Compound	Space group	measured	Theory	Result
monoclinic Ca5MnO6	C2/m, #12	-	r2SCAN+U	largest sphere-integrated spin magnetic moment 4.35 μB
tetragonal HfCrIn5	P4/mmm, #123	-	DFT-r2SCAN	largest sphere-integrated spin magnetic moment 3.44 μB
monoclinic PdPtSbO6	C2/c, #15	-	DFT-r2SCAN	largest sphere-integrated spin magnetic moment 0.59 μB; energy change from the most favourable altermagnetic order to the most favourable competing order -12 meV per magnetic atom
Bi4FeS7	C2/m	ordered moment 4.39 μB (monoclinic C2/m, for Fe, 6 K, neutron powder diffraction)	DFT-r2SCAN	largest sphere-integrated spin magnetic moment 3.38 μB
hexagonal MgMn3Ru3P4	P-6m2, #187	-	DFT-r2SCAN	largest sphere-integrated spin magnetic moment 3.15 μB
triclinic cobalt pyroborate (Co2B2O5)	P-1, #2	-	r2SCAN+U	largest sphere-integrated spin magnetic moment 2.62 μB
EuGd2O4	Fd-3m	-	DFT-r2SCAN	largest sphere-integrated spin magnetic moment 6.86 μB; average spin splitting within 1 eV below the valence band maximum 0.001 eV; average spin splitting within 1 eV above the conduction band minimum 0.026 eV; energy change from the most favourable altermagnetic order to the most favourable competing order 0.4 meV per magnetic atom
hexagonal Ni2Mo3O8	P6_3mc, #186	ordered moment 1.47 μB (hexagonal, polar honeycomb M2Mo3O8 type, single crystal, for Ni, 2 K, single-crystal neutron diffraction)	r2SCAN+U	largest sphere-integrated spin magnetic moment 1.70 μB; energy change from the most favourable altermagnetic order to the most favourable competing order -1.2 meV per magnetic atom
tetragonal W2Fe5AlB2	P4/mbm, #127	-	DFT-r2SCAN	largest sphere-integrated spin magnetic moment 0.77 μB
monoclinic LiGd2OsO6	P2_1/c, #14	-	DFT-r2SCAN	largest sphere-integrated spin magnetic moment 6.85 μB; energy change from the most favourable altermagnetic order to the most favourable competing order -3.8 meV per magnetic atom
monoclinic Cs3Ba2UTe6	C2/m, #12	-	r2SCAN+rVV10	largest sphere-integrated spin magnetic moment 1.69 μB
Ba3SrAs2N	Immm	-	r2SCAN+rVV10	largest sphere-integrated spin magnetic moment 0.22 μB
GdIr4B4	P42/n	-	DFT-r2SCAN	largest sphere-integrated spin magnetic moment 7.01 μB
Eu3As2S8	R-3c	-	r2SCAN+rVV10	largest sphere-integrated spin magnetic moment 6.77 μB; energy change from the most favourable altermagnetic order to the most favourable competing order -0.9 meV per magnetic atom
orthorhombic HfCrSi	Pnma, #62	-	DFT-r2SCAN	largest sphere-integrated spin magnetic moment 2.52 μB; energy change from the most favourable altermagnetic order to the most favourable competing order -322 meV per magnetic atom
cubic Ru2CrGa	Fm-3m, #225	-	DFT-r2SCAN	largest sphere-integrated spin magnetic moment 1.93 μB
monoclinic Zr5Ti2In5	C2/m, #12	-	DFT-r2SCAN	largest sphere-integrated spin magnetic moment 0.94 μB
hexagonal CaMnAl9	P6_3/mmc, #194	-	DFT-r2SCAN	largest sphere-integrated spin magnetic moment 1.85 μB
monoclinic Hf2MnGa2	C2/m, #12	-	DFT-r2SCAN	largest sphere-integrated spin magnetic moment 3.34 μB
monoclinic ZnVP2O7	P2_1/c, #14	-	r2SCAN+U	largest sphere-integrated spin magnetic moment 2.27 μB; energy change from the most favourable altermagnetic order to the most favourable competing order -4.2 meV per magnetic atom
tetragonal MnRhSn4	I422, #97	-	DFT-r2SCAN	largest sphere-integrated spin magnetic moment 3.51 μB
orthorhombic Hf6CoRh5	Cmmm, #65	-	DFT-r2SCAN	largest sphere-integrated spin magnetic moment 1.63 μB
LaCo6Si4	P-6m2	-	DFT-r2SCAN	largest sphere-integrated spin magnetic moment 0.94 μB
Na4Y3TiS8	R-3m	-	DFT-r2SCAN	largest sphere-integrated spin magnetic moment 0.83 μB